{"compound": "cubic Au1 Bi1 Li2", "space_group": "Fm-3m", "method": "LDA", "formation energy [eV/atom]": -0.47}
{"compound": "rhombohedral Al2 Mg1 O6 Zr1", "space_group": "R32", "method": "r2SCAN", "density [g/cm³]": 4.690, "mean distance to the nearest neighbour [Å]": 1.906, "lattice constant a [Å]": 5.102, "lattice constant c [Å]": 12.51, "mean distance from the Zr site to its 3 nearest neighbours [Å]": 2.007}
{"compound": "orthorhombic Li1 N1 O1 Si1", "space_group": "Pca21", "system": "[010] axis strained uniaxially by -2.4%", "method": "PBE", "mean electron effective mass [m_e]": 0.49}
{"compound": "tetragonal ordered W0.75Mo0.25Se3", "space_group": "P4/mmm", "method": "PBE", "remark": "doubtful", "density of states within about 0.4 eV of the Fermi level [states/eV per atom]": 0.743}
{"compound": "trigonal Cd2 Cu1 O6 Zn3", "space_group": "P3m1", "method": "PET-OMat-S (machine-learned potential)", "remark": "without LO-TO splitting", "highest zone-center phonon frequency [cm-1]": 538}
{"compound": "hexagonal Co6 Ge4 Hf1 Si2", "space_group": "P-6m2", "system": "(11-20) biaxial strain, ε_∥ = +2%, ε_⊥ = 0", "method": "MACE-MPA-0 (machine-learned potential)", "energy relative to the unstrained cell [meV/atom]": 14.02, "mean in-plane stress, positive in tension [GPa]": 8.225}
{"compound": "ordered InTe0.5Se0.5", "system": "two-dimensional crystal", "method": "PET-OMAD-S+D3(BJ) (machine-learned potential)", "formation energy [eV/atom]": -0.20}
{"compound": "HfMn2", "space_group": "P63/mmc", "system": "-2% biaxial strain in the (11-20) plane", "method": "PET-MAD-S 1.6 (machine-learned potential)", "energy relative to the unstrained cell [meV/atom]": 6.204, "mean in-plane stress, positive in tension [GPa]": -3.690}
{"compound": "Y", "space_group": "Fm-3m", "system": "at 6 GPa", "method": "PBE", "density of states within about 0.2 eV of the Fermi level [states/eV per atom]": 1.338, "enthalpy relative to the hcp structure [meV/atom]": 9.790}
{"compound": "rhombohedral Ag1 Al2 Li1 Pd4", "space_group": "R-3m", "method": "PBEsol", "formation energy [eV/atom]": -0.66}
{"compound": "brownmillerite Sr2In2O5", "system": "[100] axis strained uniaxially by +0.8%", "expt.": "unstrained Sr2In2O5 (Ima2): volume 15.46 Å³/atom (diffraction)", "method": "MACE-MPA-0 (machine-learned potential)", "volume [Å³/atom]": 16.2}
{"compound": "M'-yttrium tantalate", "space_group": "P2/c", "expt.": "volume 12.25 Å³/atom (diffraction)", "method": "MACE-MPA-0+D3(BJ) (machine-learned potential)", "volume [Å³/atom]": 12.4}
{"compound": "KFeSe2", "space_group": "C2/c", "system": "+1.5% biaxial strain in the (001) plane", "method": "LDA", "calculated band gap [eV]": 0.17}
{"compound": "hexagonal gallium telluride (GaTe)", "space_group": "P63/mmc", "method": "rev-vdW-DF2", "energy relative to the P-6m2 structure [meV/atom]": 186.8}
{"compound": "trigonal Bi2 Ca1 Mg2", "space_group": "P-3m1", "method": "HSE06@PBE", "calculated smallest direct gap [eV]": 1.174}
{"compound": "cubic Ag1 F6 Ni1 Rb2", "space_group": "Fm-3m", "method": "PBE+U", "formation energy [eV/atom]": -2.37}